{"compound": "Hf2CSi", "space_group": "Imm2", "method": "WC", "density of states within about 0.4 eV of the Fermi level [states/eV per atom]": 0.655}
{"compound": "(10-10)-oriented ZrTiN2 surface", "space_group": "R-3m", "system": "3.6 Å film", "method": "DFT-PBE", "surface energy [J/m²]": 2.48}
{"compound": "In5P3Sb2", "space_group": "Cm", "system": "neutral phosphorus vacancy defect (Vac_{P}) (site 3 of 3), 30-atom cell", "method": "DFT-r2SCAN", "theoretical gap between filled and empty levels [eV]": 0.000}
{"compound": "silver subfluoride (Ag2F)", "space_group": "P-3m1", "method": "SCAN", "density of states within about 0.4 eV of the Fermi level [states/eV per atom]": 0.105}
{"compound": "WMoTe4", "space_group": "C2/m", "method": "DFT (LDA)", "remark": "doubtful", "mean electron mass [electron masses]": 0.47}
{"compound": "chalcopyrite zinc germanium arsenide", "system": "neutral native germanium interstitial (Ge_{i}), 32-atom cell", "method": "DFT-PBE", "largest shift of a host atom [Å]": 1.702}
{"compound": "rock-salt ScN", "space_group": "Fm-3m", "system": "neutral Sc vacancy, 54-atom cell, Sc-rich", "method": "SevenNet-0 (machine-learned potential)", "defect formation energy [eV]": 7.36}
{"compound": "Ba3N", "space_group": "P63/mcm", "system": "Y substituting for Ba, 1 in 18", "method": "BLYP", "substitution energy [eV]": -0.54}
{"compound": "WMo3Te8", "space_group": "Imm2", "system": "neutral tellurium vacancy defect (Vac_{Te}) (site 3 of 4), 24-atom cell, from the pure elements", "method": "SCAN", "remark": "doubtful: it includes the strain energy of another functional's geometry", "defect formation energy [eV]": 2.90}
{"compound": "NbNBr", "space_group": "P3m1", "system": "atomically thin sheet, 1 layer", "method": "PET-OMAD-S (machine-learned potential)", "remark": "doubtful: it includes the strain energy of another functional's geometry", "energy of formation [eV per atom]": -0.78}
{"compound": "CdHfO3 (cadmium hafnate)", "space_group": "R3c", "system": "(11-20)-oriented surface, 5.5 Å film", "method": "r2SCANh", "theoretical smallest direct gap [eV]": 3.384}
{"compound": "(100)-oriented monoclinic lithium sulfate surface", "system": "8.1 Å film", "method": "PBE+D3(BJ)", "ionization potential [eV]": 7.24}
{"compound": "CoCuAl2", "space_group": "P4/mmm", "system": "neutral Al vacancy, 32-atom cell, from the pure elements", "method": "SevenNet-l3i5 (machine-learned potential)", "remark": "doubtful: it relaxed to a cell whose proportions differ from the given one's by over 8%", "defect formation energy [eV]": 2.40}
{"compound": "MnPSe3", "space_group": "C2/m", "method": "rVV10", "remark": "not the ground state", "density of states within about 0.2 eV of the Fermi level [states/eV per atom]": 0.312, "spin polarisation near the Fermi level [%]": 31.36, "largest spin moment on one atom [μB]": 4.194, "measured": "MnPSe3 (R-3): ordered moment = 4.74 μB (for Mn, 4.2 K, neutron powder diffraction)"}
{"compound": "Hf3CN2", "space_group": "P-3m1", "method": "DFT-PBE", "lattice constant a [Å]": 3.243, "lattice constant c [Å]": 7.925, "density [g/cm³]": 13.24, "mean distance to the nearest neighbour [Å]": 2.272, "shortest distance between two atoms [Å]": 2.266}
{"compound": "(100)-oriented Zr3Si surface", "space_group": "P4_2/n", "system": "10.9 Å film", "method": "DFT-PBEsol", "density of states within about 0.2 eV of the Fermi level [states/eV per atom]": 1.138}